First-principles data

| Crystal | Space group | Case | Functional | Remark | Result | measured |
|---|---|---|---|---|---|---|
| Ga6GdNa | P4/mmm | under biaxial strain of -1.5% in the (110) plane | GGA-PBE | - | net magnetization 0.88 Bohr magnetons per atom | - |
| CdMg2Bi2 | P-3m1 | - | PET-OMat-S (machine-learned potential) | - | arithmetic mean of the Voigt and Reuss shear moduli 5.15 GPa; Young's modulus (Voigt–Reuss–Hill average) 14.77 GPa; C11 44.17 GPa; C12 41.82 GPa; C13 28.57 GPa; C33 54.06 GPa | - |
| nickeline (AsNi) | - | - | GGA-PBE | - | V/N 14.6 Å³ per atom | volume = 14.07 Å³/atom (diffraction) |
| AlO6ScY2 | R3 | - | GGA-PBEsol | - | computed VBM–CBM gap 4.57 eV | - |
| ZrTiS4 | P-4m2 | - | DFT-LDA | - | formation energy per atom -1.37 eV per atom | - |
| AsGa | P6_3/mmc | - | GGA-PBE | - | K0 69 GPa | AsGa (zincblende, F-43m): bulk modulus = 75.4 GPa |
| Be2C | Fm-3m | +3% strain along the [110] axis, no transverse cell relaxation | GLLB-SC | - | computed minimum direct band gap 5.028 eV | - |
| GeMo2Si7W2 | P4mm | - | rev-vdW-DF2 | - | formation energy per atom -0.26 eV per atom | - |
| AlB2-type B2Ti | - | - | GGA-PBEsol | - | C33 473.0 GPa; C44 275.4 GPa; Hill-averaged Poisson ratio 0.121; longitudinal sound velocity vl (polycrystalline) 11.67 km s⁻¹; S-wave velocity of the polycrystalline material 7.665 km s⁻¹; elastic Debye temperature θD 1230 K | C33 = 454.5 GPa (single crystal, 300 K, rectangular parallelepiped resonance), C44 = 262.6 GPa (single crystal, 300 K), Poisson's ratio = 0.11 (298 K), longitudinal speed of sound = 10.79 km/s (ceramic, sample density 4.36 g/cm3), transverse speed of sound = 7.32 km/s (ceramic, density 4.48 g/cm3), Debye temperature = 1024 K |
| GeSc2SeTe3 | Imm2 | +0.75% uniaxial strain along [001] | GGA-PBEsol | - | lattice parameter a 5.705 Å; unit cell dimension b 5.797 Å; lattice parameter c 11.31 Å; ρ 5.544 g/cc; mean nearest-neighbor separation 2.756 Å; minimum distance from Ge to its nearest neighbors 2.582 Å | - |
| α-quartz O2Si | P3_221 | (0001) in-plane biaxial strain of +2.4%, no out-of-plane cell relaxation | HSE06@PBE | - | computed minimum direct band gap 7.851 eV | unstrained O2Si (P42/mnm): optical gap = 8.75 eV (single crystal, 290 K, optical absorption threshold) |
| ordered Hg0.5Zn0.5Te | P3m1 | - | r²SCAN | without LO-TO splitting | top zone-centre optical mode 169 cm^-1 | - |
| R8 Si | - | at a pressure of 7.5 GPa | SCC-DFTB (tight binding) | - | computed minimum direct band gap 1.070 eV | Si (Fd-3m) at ambient pressure: smallest direct gap = 3.4 eV (300 K) |
| CrLiS2 | C2/m | under biaxial strain of +1.6% in the (001) plane | MACE-MPA-0 (machine-learned potential) | - | E_strain 4.686 meV atom⁻¹; mean in-plane stress (negative in compression) 2.920 GPa | - |
| S | Pm-3m | +1.5% strain along the [111] axis, no transverse cell relaxation | TPSS | - | density of states within about 0.2 eV of the Fermi energy 0.482 states/eV per atom; mean magnitude of the group velocity on the Fermi surface 14.67 10⁵ m/s | - |
| Fe3Y | R-3m | +1.5% strain along the [0001] axis, no transverse cell relaxation | r²SCAN | - | net magnetization 1.64 Bohr magnetons per atom | unstrained Fe3Y (R-3m): saturation moment per atom = 1.25 μB |
| MoNTi | I-4m2 | - | WC | - | density of states within about 0.2 eV of the Fermi energy 0.520 states/eV per atom | - |
| AlB4Ga3N4P4 | P-6m2 | under biaxial strain of +3% in the (0001) plane | PBE+D3(BJ) | - | computed minimum direct band gap 0.470 eV | - |
| Al4As5Ga2P | P3m1 | - | MACE-MPA-0 (machine-learned potential) | - | C44 28.41 GPa; Hill-averaged Poisson ratio 0.311; Vickers hardness (empirical model) 5.191 GPa; longitudinal sound velocity vl (polycrystalline) 5.659 km s⁻¹; S-wave velocity of the polycrystalline material 2.964 km s⁻¹; elastic Debye temperature θD 346.6 K | - |
| Al3In2N7Sc2 | R3m | under biaxial strain of +1.5% in the (0001) plane | SevenNet-0 (machine-learned potential) | - | V/N 10.9 Å³ per atom | - |
| FeSi-type RuSi | - | uniaxial strain ε = -1.5% along [111] | vdW-DF-cx | - | computed VBM–CBM gap 0.20 eV | unstrained RuSi (P213): band gap = 0.31 eV (activated resistivity) |
| Co9TaTiW | P3m1 | uniaxial strain ε = +1.2% along [0001] | GGA-PBEsol | - | V/N 11.3 Å³ per atom | - |
| F4MgSr | Cmc2_1 | under biaxial strain of -1% in the (001) plane | CHGNet 0.3.0 (machine-learned potential) | - | V/N 13.8 Å³ per atom | unstrained F4MgSr (P21): volume = 13.31 Å³/atom (298 K, diffraction) |
| HfN2Nb | P-6m2 | - | GGA-PBE | - | V/N 11.2 Å³ per atom | - |